DFT results

Formula & Space group & Theory & Isotropic shear modulus [GPa] & Polycrystalline Young's modulus E [GPa] & ν$_{iso}$ & C11 [GPa] & C12 [GPa] & C13 [GPa] & experiment \\
\hline
cubic ZrB$_{12}$ & Fm-3m & B3LYP & 209 & 483 & 0.158 & 436 & 135 & 135 & C11 443 GPa (low-temperature measurement), C12 129 GPa (low-temperature measurement) \\